Simulation summary

We ran PBEsol on tetragonal Mn₂AuCuN [P4/mmm] (remark: doubtful) and found that its energy of formation is -0.18 eV per atom. When kyanite (Al₂SiO₅) (+2% biaxial strain in the (001) plane) is calculated with PET-MAD-S 1.6 (machine-learned potential), the volume is 9.5 Å³ per atom. In experiments on unstrained Al2SiO5 (P-1), the volume is 9.19 Å³/atom (diffraction). When monoclinic ordered RuGe₀.₅Si₀.₅ [P2₁] is calculated with PBEsol, the calculated smallest direct gap is 0.268 eV. In the lab, RuGe0.5Si0.5 (alloy, P213) shows a band gap of 0.2 eV (electrical transport). When Ga4AlInN6 [Cmmm] (-0.8% uniaxial strain along [001]) is calculated with GFN1-xTB (tight binding), the lowest optical phonon at the zone centre (negative if imaginary) is 38.31 cm⁻¹. When CsCuZnSe2 [Cmme] is calculated with GW (G0W0 from r2SCAN), the calculated band gap is 2.94 eV. We ran HSE06 on rhombohedral Lu₂VNiO₆ [R-3] and found that its largest spin moment on one atom is 1.694 μB. We ran PBEsol on tetragonal NbIr₂Co [P4/mmm] and found that its density of states within about 0.2 eV of the Fermi level is 0.526 states/eV per atom, its mean Fermi velocity is 4.788 10⁵ m/s and its energy relative to the Cmcm structure is 12.26 meV/atom. We ran RPA@r2SCAN on orthorhombic GaB₃N₂As₂ [Pmm2] and found that its energy of formation is 0.31 eV per atom. We ran optB88-vdW on tetragonal Ti₅Rh₄Pt [P4/mmm] and found that its density of states within about 0.2 eV of the Fermi level is 1.202 states/eV per atom. We ran PET-OMat-S (machine-learned potential) on hexagonal Fe₆ZnSi [P-6m2] and found that its lowest optical phonon at the zone centre (negative if imaginary) is 123.2 cm⁻¹. When tetragonal Sc₂FeTl₄Sn₂ [I4/mmm] is calculated with PBEsol, the net moment is 0.10 μB per atom. When Sc2CuGaO5 [P3m1] is calculated with rev-vdW-DF2, the volume is 11.8 Å³ per atom. We ran TM on MnAu2In [Pmmm] and found that its calculated band gap is 0.00 eV. We ran TM on orthorhombic Cd₂LaRh [Cmcm] (+1% uniaxial strain along [010]) and found that its density of states within about 0.2 eV of the Fermi level is 0.573 states/eV per atom. When cubic AuSnSb [P-43m] is calculated with PBEsol, the volume is 25.3 Å³ per atom. When trigonal Ce₂NOCl [P3m1] is calculated with SevenNet-l3i5 (machine-learned potential), the elastic constant C44 is 28.54 GPa, the Poisson's ratio (Hill average) is 0.315, the longitudinal speed of sound in a polycrystal is 4.420 km/s, the transverse speed of sound in a polycrystal is 2.297 km/s and the elastic Debye temperature is 283.8 K. When orthorhombic LuVBiO [Pmma] is calculated with r2SCAN, the net moment is 0.00 μB per atom. When monoclinic NaAuTe₂ [C2/m] (+2% biaxial strain in the (001) plane, other dimensions held) is calculated with r2SCAN, the mean distance to the nearest neighbour is 2.858 Å, the shortest distance from Au to its first shell of neighbours is 2.707 Å and the longest distance from Au to its first shell of neighbours is 2.707 Å. When h-BN (-4.5% biaxial strain in the (0001) plane) is calculated with GFN1-xTB (tight binding), the calculated smallest direct gap is 3.771 eV. In experiments on BN (hexagonal (h-BN), P63/mmc), the smallest direct gap is 6.4 eV (film, 300 K, photocurrent spectroscopy). When monoclinic In₂NbVO₈ [P2] (on the lattice of In2TaNbO8) is calculated with WC (remark: doubtful), the hole mass (harmonic mean over directions) is 3.259 m_e. We ran r2SCAN on cubic AgTlVF₆ [F-43m] and found that its lattice constant a is 8.510 Å, its density is 5.143 g/cm³ and its mean distance to the nearest neighbour is 2.046 Å. We ran r2SCAN on AgAl2AsSe2 [I-4m2] and found that its bulk modulus is 64 GPa. When orthorhombic HfCoGe [Pnma] (+1.5% biaxial strain in the (010) plane) is calculated with r2SCAN, the volume is 15.1 Å³ per atom. When V2GaC [P63/mmc] (+2% biaxial strain in the (0001) plane, other dimensions held) is calculated with HSE06, the density of states within about 0.2 eV of the Fermi level is 0.426 states/eV per atom, the energy relative to the unstrained cell is 13.19 meV/atom and the mean in-plane stress, positive in tension is 8.486 GPa. When Pt2Cu3 [I4/mmm] is calculated with r2SCAN, the density of states within about 0.2 eV of the Fermi level is 0.468 states/eV per atom. When trigonal Ti₆O [P-31c] (+2.4% biaxial strain in the (10-10) plane) is calculated with PBEsol, the calculated band gap is 0.00 eV. When CdHg4Te5 [I-4] is calculated with vdW-DF2 (remark: without LO-TO splitting), the top optical phonon is 122 cm⁻¹. In the lab, Hg0.8Cd0.2Te (alloy, F-43m) shows a highest zone-centre phonon of 152 cm⁻¹ (film, 300 K, far-infrared reflectivity). When tetragonal Ir₃Cu₅ [P4mm] is calculated with SevenNet-l3i5 (machine-learned potential), the volume is 13.3 Å³ per atom. When monoclinic C₁₂H₉NOS₂ [P2₁/c] is calculated with PBEsol+D3(BJ), the calculated band gap is 2.59 eV. We ran SevenNet-0 (machine-learned potential) on rhombohedral HfPtNi₂Al₄ [R3m] and found that its bulk modulus is 126 GPa. We ran MS1 on Pb8SSe7 [P-6m2] (remark: doubtful: it includes the strain energy of another functional's geometry) and found that its energy of formation is -0.41 eV per atom. When Cu2GaAsSe4 [I-4] is calculated with PBE0-1/3, the onset of strong absorption (10 per μm) is 2.815 eV, the reflectance at 589 nm is 29.46 %, the refractive index at 589 nm is 3.374, the extinction coefficient at 589 nm is 0.000, the refractive index at 193 nm is 2.894 and the extinction coefficient at 193 nm is 1.555.